Computed values

| compound | space group | system | functional | remark | result | experimental value |
|---|---|---|---|---|---|---|
| L12 TiPd<sub>3</sub> | - | - | optB88-vdW | doubtful | electronic density of states near the Fermi level (within about 0.2 eV) 0.400 states/eV per atom | - |
| Gd<sub>2</sub>GeSi | Amm2 | (001) biaxial strain, ε<sub>∥</sub> = +1.6%, ε<sub>⊥</sub> = 0 | PBEsol | - | electronic density of states near the Fermi level (within about 0.2 eV) 0.729 states/eV per atom; average Fermi velocity 3.153 10⁵ m/s; electron spin polarization in an energy window around E<sub>F</sub> -26.25 %; largest atomic spin magnetic moment 6.867 Bohr magnetons; ΔE vs. the undeformed cell 6.792 meV atom⁻¹; direction-averaged in-plane stress σ<sub>ip</sub> (positive for tension) 3.166 GPa | - |
| VNbSiN | R3m | at 6 GPa | PBE | - | electronic density of states near the Fermi level (within about 0.2 eV) 0.966 states/eV per atom; average Fermi velocity 2.942 10⁵ m/s | - |
| ZrMoCS | P-6m2 | - | PW91 | - | electronic density of states near the Fermi level (within about 0.2 eV) 0.511 states/eV per atom | - |
| PdCd<sub>2</sub> | I4/mcm | - | PBE | doubtful | electronic density of states near the Fermi level (within about 0.2 eV) 0.257 states/eV per atom | - |
| HfVTiO<sub>6</sub> | P3m1 | at 10 GPa | LDA | - | electronic density of states near the Fermi level (within about 0.2 eV) 0.287 states/eV per atom; electron spin polarization in an energy window around E<sub>F</sub> 100 %; largest atomic spin magnetic moment 0.968 Bohr magnetons | - |
| Au<sub>2</sub>Cu<sub>2</sub>InSb | I4mm | - | PBEsol | - | electronic density of states near the Fermi level (within about 0.2 eV) 0.304 states/eV per atom | - |
| RuSiS<sub>4</sub> | Cmmm | - | LAK | - | electronic density of states near the Fermi level (within about 0.2 eV) 0.350 states/eV per atom | - |
| Ni<sub>2</sub>InSb | Pmn2<sub>1</sub> | uniaxially strained by -2% along [010] | PBEsol | - | electronic density of states near the Fermi level (within about 0.2 eV) 0.345 states/eV per atom; ΔE vs. the undeformed cell 1.395 meV atom⁻¹; uniaxial stress (+ tensile, − compressive) -1.244 GPa | - |
| V<sub>2</sub>Cl | C222 | - | PBE | - | electronic density of states near the Fermi level (within about 0.2 eV) 1.058 states/eV per atom; average Fermi velocity 2.227 10⁵ m/s | - |
| CoNiB | Ima2 | (001) biaxial strain, ε<sub>∥</sub> = +1.6%, ε<sub>⊥</sub> = 0 | PBEsol | - | electronic density of states near the Fermi level (within about 0.2 eV) 1.060 states/eV per atom; electron spin polarization in an energy window around E<sub>F</sub> -35.84 %; largest atomic spin magnetic moment 0.389 Bohr magnetons; ΔE vs. the undeformed cell 8.336 meV atom⁻¹; direction-averaged in-plane stress σ<sub>ip</sub> (positive for tension) 9.360 GPa | - |
| K<sub>2</sub>Ge<sub>2</sub>CS | P3m1 | - | LDA | - | electronic density of states near the Fermi level (within about 0.2 eV) 0.596 states/eV per atom | - |
| TiNbMo<sub>2</sub> | Imm2 | uniaxial ε_[100] = +1.6%, ε<sub>⊥</sub> = 0 | SCAN | - | electronic density of states near the Fermi level (within about 0.2 eV) 0.834 states/eV per atom; average Fermi velocity 4.228 10⁵ m/s | - |
| NbN | P63mc | - | r2SCAN+rVV10 | - | electronic density of states near the Fermi level (within about 0.2 eV) 0.252 states/eV per atom; average Fermi velocity 3.639 10⁵ m/s | - |
| NiO | - | freestanding sheet | r²SCAN | doubtful | electronic density of states near the Fermi level (within about 0.2 eV) 0.352 states/eV per atom | - |
| Al | - | - | PBE | - | electronic density of states near the Fermi level (within about 0.2 eV) 0.401 states/eV per atom; average Fermi velocity 14.29 10⁵ m/s; Voigt–Reuss–Hill shear modulus 27.32 GPa; VRH Young's modulus 73.54 GPa; Poisson's ratio (Hill) 0.346; longitudinal sound speed in the polycrystalline material 6.516 km/s | shear modulus 26 GPa (fcc), Young's modulus 70 GPa (thin rod), Poisson's ratio 0.34 (face-centered cubic), longitudinal speed of sound 6300 m/s, or 6.3 km/s (typical value) |
| Ni<sub>4</sub>GeSn | P-6m2 | at 5 GPa | r2SCAN+rVV10 | - | electronic density of states near the Fermi level (within about 0.2 eV) 0.573 states/eV per atom | - |
| cubic VC | - | at 10 GPa | PBEsol | - | electronic density of states near the Fermi level (within about 0.2 eV) 0.519 states/eV per atom; average Fermi velocity 4.973 10⁵ m/s | - |
| Pt<sub>2</sub>SeTe<sub>3</sub> | Pm | - | r²SCAN | - | electronic density of states near the Fermi level (within about 0.2 eV) 0.302 states/eV per atom | - |
| PtNi<sub>3</sub>Ge<sub>2</sub>Si<sub>2</sub> | Pm | +4.5% equibiaxial strain in (001) | RPBE | - | electronic density of states near the Fermi level (within about 0.2 eV) 0.288 states/eV per atom | - |
| TiCo<sub>2</sub>Al | P4/mmm | - | PBE | - | electronic density of states near the Fermi level (within about 0.2 eV) 0.515 states/eV per atom; average Fermi velocity 3.122 10⁵ m/s; electron spin polarization in an energy window around E<sub>F</sub> 53.32 %; largest atomic spin magnetic moment 0.643 Bohr magnetons | TiCo2Al (Fm-3m): ordered moment 0.35 μB (for Co) |
| Ti<sub>3</sub>MoSi<sub>4</sub> | Pm | - | PBEsol | - | electronic density of states near the Fermi level (within about 0.2 eV) 0.608 states/eV per atom | - |
| PbTiO2Te | I4mm | - | PBE | - | electronic density of states near the Fermi level (within about 0.2 eV) 0.276 states/eV per atom | - |
| Ba<sub>2</sub>TaIrO<sub>6</sub> | P4/mmm | +4.5% equibiaxial strain in (001) | PBEsol | - | electronic density of states near the Fermi level (within about 0.2 eV) 0.415 states/eV per atom; ΔE vs. the undeformed cell 60.12 meV atom⁻¹; direction-averaged in-plane stress σ<sub>ip</sub> (positive for tension) 14.41 GPa | - |
| MgYLuGe2 | Cmmm | - | PBE | - | electronic density of states near the Fermi level (within about 0.2 eV) 0.268 states/eV per atom | - |
| BAlAsSb | P3m1 | - | AM05 | - | electronic density of states near the Fermi level (within about 0.2 eV) 0.236 states/eV per atom; average Fermi velocity 5.547 10⁵ m/s | - |
| Zr<sub>2</sub>OsCu | P4/mmm | uniaxially strained by +0.8% along [110] | PBEsol | doubtful: the differences between the cells may be largely numerical noise or rounding | electronic density of states near the Fermi level (within about 0.2 eV) 0.804 states/eV per atom; average Fermi velocity 3.275 10⁵ m/s | - |
| KB<sub>2</sub>C<sub>6</sub> | Amm2 | - | PW91 | - | electronic density of states near the Fermi level (within about 0.2 eV) 0.229 states/eV per atom | - |
| MoZrS<sub>4</sub> | Cmmm | at 3 GPa | GFN1-xTB (tight binding) | - | electronic density of states near the Fermi level (within about 0.2 eV) 1.166 states/eV per atom | - |
| Au<sub>2</sub>AgInSn<sub>4</sub> | P2/m | - | rev-vdW-DF2 | - | electronic density of states near the Fermi level (within about 0.2 eV) 0.460 states/eV per atom | - |
| InPb | C2/m | - | PBEsol | - | electronic density of states near the Fermi level (within about 0.2 eV) 0.457 states/eV per atom; average Fermi velocity 10.72 10⁵ m/s | - |
| Mg<sub>2</sub>CdFeO<sub>4</sub> | P4/mmm | at 7.5 GPa | PBE | - | electronic density of states near the Fermi level (within about 0.2 eV) 0.375 states/eV per atom; electron spin polarization in an energy window around E<sub>F</sub> -70.32 %; largest atomic spin magnetic moment 2.533 Bohr magnetons | - |